NaBeAs (P63/mmc): theory against experiment

Lattice constant a: measured: 3.82 Å (Ni2In type, X-ray diffraction) | calculated: DFT-PBEsol 3.815 Å; DFT (r2SCAN) 3.814 Å; DFT-PBE 3.834 Å
Volume: measured: 18.85 Å³/atom (diffraction) | calculated: HSEsol 18.38 Å³/atom; DFT-PBE 19.07 Å³/atom; r2SCAN+D4 18.43 Å³/atom; AM05 18.76 Å³/atom; DFT-PBEsol 18.51 Å³/atom; BLYP 19.76 Å³/atom; PET-MAD-S 1.6 (machine-learned potential) 18.72 Å³/atom; vdW-DF3-opt1 18.49 Å³/atom; PBEsol+D3(BJ) 17.51 Å³/atom; revPBE 19.79 Å³/atom; hybrid DFT (HSE06) 18.73 Å³/atom; DFT (r2SCAN) 18.66 Å³/atom; MS2 18.6 Å³/atom; DFT (LDA) 17.74 Å³/atom
Lattice constant c: measured: 8.948 Å (single crystal, powder and single-crystal diffraction) | calculated: DFT-PBEsol 8.853 Å; DFT-PBE 9.015 Å; DFT (r2SCAN) 8.888 Å
Density: measured: 3.16 g/cm³ (Ni2In type, directly measured density) | calculated: DFT (r2SCAN) 3.17 g/cm³; hybrid DFT (HSE06) 3.16 g/cm³; DFT-PBE 3.095 g/cm³; HSEsol 3.22 g/cm³; DFT-PBEsol 3.182 g/cm³; r2SCAN+rVV10 3.21 g/cm³